Simulation summary

A-type Y2O3 in P-3m1 (+3.6% shear, axes [0001] and [11-20]) was studied in r2SCAN (remark: without LO-TO splitting), where its highest-frequency Γ mode without LO–TO splitting equals 513 cm⁻¹. When unstrained Y2O3 (Ia-3) is measured, the highest zone-centre phonon is 592 cm⁻¹ (powder, Raman).